Simulation summary

zinc-blende CdTe in F-43m, at 1 GPa by GGA-PBEsol → Poisson's ratio (Voigt–Reuss–Hill average) 0.366, longitudinal sound speed in the polycrystalline material 3.284 km/s, polycrystalline shear wave velocity 1.509 km/s, θD^el 157.1 K; vs experiment: CdTe (F-43m) at ambient pressure: Debye temperature = 158 K (from elastic constants, from measured elastic constants); CdTe (zincblende, F-43m) at ambient pressure: Poisson's ratio = 0.41, longitudinal speed of sound = 3.35 km/s, transverse speed of sound = 1.7 km/s (300 K)